DFT results

crystal, symmetry, case, functional, computed band gap [eV], measured
ferroelectric LiTaO3, R3c, +2% uniaxial strain along [11-20], PBEsol, 3.62, unstrained LiTaO3 (R3c): band gap 4.7 eV
monoclinic KCu₃S₂, "C2/m, #12", -, WC, 0.45, "band gap 1.46 eV (powder, UV-vis absorption)"
tetragonal Sr₂ScTaO₆, "P4/mmm, #123", "+5.4% shear, axes [110] and [001]", r²SCAN, 1.77, -
trigonal Te, P3121, -1.5% biaxial strain in the (10-10) plane, r²SCAN+D4, 0.47, unstrained Te (P3121): band gap 0.34 eV (300 K)
hexagonal WMoS₂Se₂, "P6̄m2, #187", "(0001)-plane biaxial strain: +1%, cell clamped out of plane", GW (G0W0@PBE), 0.91, "WMoS2Se2 (alloy, P63/mmc): optical gap 1.74 eV (nanostructure, UV-Vis absorbance)"
orthorhombic ordered W₀.₇₅Mo₀.₂₅N, "Pmm2, #25", -0.8% isotropic strain within the (100) plane, PBE, 0.00, -
monoclinic In₂GaAlAs₄, "Pm, #6", -3% isotropic strain within the (100) plane, HSE06, 0.71, -
Cu2InGaTe4, I-4, -, r²SCAN, 0.60, "Cu2InGaTe4 (alloy, I-42d): band gap 1.27 eV (film, optical absorption)"
Na6SbBi, P-6m2, "+2% uniaxial strain along [0001], other dimensions held", revPBE, 0.00, -
orthorhombic Mg₃FeSi₂O₈, "Pmc2₁, #26", -, r²SCAN, 1.17, -
tetragonal Pb₂ZrTiO₆, "P4mm, #99", -, HSE06, 2.96, -
MgSiO₃ ilmenite, -, -, HSE06@PBE, 8.00, "MgSiO3 (enstatite, Pbca): band gap 8.8 eV (300 K, normal-incidence specular reflectance)"
tetragonal Sr₂H₂ClBr, "P4mm, #99", at 4 gigapascals, GW (G0W0@LDA), 5.60, -
tetragonal Ba₃In₂O₆, "I4/mmm, #139", "uniaxial [001] strain of +2.4%, laterally clamped", PBE, 0.76, "unstrained Ba3In2O6 (tetragonal, I4/mmm): band gap 2.8 eV (powder)"
ZrVSe₃Te, -, freestanding sheet, HSE06, 0.00, -
La2Ru6SiGe3, P-6m2, "-3.6% biaxial strain in the (0001) plane, other dimensions held", PBE, 0.00, -
rhombohedral CuHV₂O₆, "R3, #146", -, mBJ, 0.41, -
La2Al3In, Pmm2, -, PBE, 0.00, -
tetragonal HfZrSi₂O₈, "I4̄m2, #119", -, HSE06@PBE, 6.98, -
orthorhombic In₃NAs₂, "Imm2, #44", -, r²SCAN, 0.00, -
tetragonal ScAgTi₂O₆, "I4̄2m, #121", -, PBEsol, 1.53, -
monoclinic TaNbCN, "Pm, #6", -1% isotropic strain within the (001) plane, PW91, 0.00, -
orthorhombic MnFe₂, "Cmmm, #65", +1% isotropic strain within the (001) plane, LDA, 0.00, -
trigonal Sn₄TeS₃Se₄, "P3m1, #156", -, PBE, 0.53, -